Simulation summary

Cd2ZnHgTe4 [Pmm2, No. 25]
functional: M06-2X
computed VBM–CBM gap: 3.47 eV

BaCuCrAs2 [I-4m2, No. 119], parallel spins
functional: AM05
computed VBM–CBM gap: 0.00 eV

InMnGaCl6 [P312, No. 149], AFM, alternating (10-11) planes
functional: DFT-HSE06
computed VBM–CBM gap: 2.97 eV

UNi2In [Fm-3m, No. 225], (001)-plane biaxial strain: +3.6%, cell clamped out of plane
functional: DFT-PBEsol
computed VBM–CBM gap: 0.00 eV
measured: unstrained UNi2In (MnCu2Al type, Fm-3m): band gap = 0 eV (a metal, no gap)

Sr4SeTe3 [Cmmm, No. 65], -1.2% strain applied along the [100] axis
functional: MVS
computed VBM–CBM gap: 2.44 eV

Fe2Si [P-3m1, No. 164], (0001)-plane biaxial strain: +1%, cell clamped out of plane
functional: DFT (LDA)
computed VBM–CBM gap: 0.00 eV

ZrSiC2 [P3m1, No. 156], (0001) biaxial strain, ε = +0.75%
functional: DFT (LDA)
computed VBM–CBM gap: 0.35 eV

Na2Li2TiS2O2 [C2/m, No. 12]
functional: TASK
computed VBM–CBM gap: 0.60 eV

Hg6SSeTe4 [P3m1]
functional: DFT-r2SCAN
computed VBM–CBM gap: 0.00 eV

Fe5Co2Ni5 [C2/m, No. 12], [010]–[001] shear strain: +3.38%
functional: DFT-HSE06
computed VBM–CBM gap: 0.00 eV

In5GaN4Sb2 [Pmm2]
functional: DFT (LDA)
computed VBM–CBM gap: 0.00 eV

β-CuGaO2, (010) biaxial strain, ε = -2.4%
functional: DFT-HSE06
remark: doubtful
computed VBM–CBM gap: 1.04 eV
measured: unstrained CuGaO2 (Pna21): band gap = 1.47 eV (powder, diffuse reflectance absorption edge)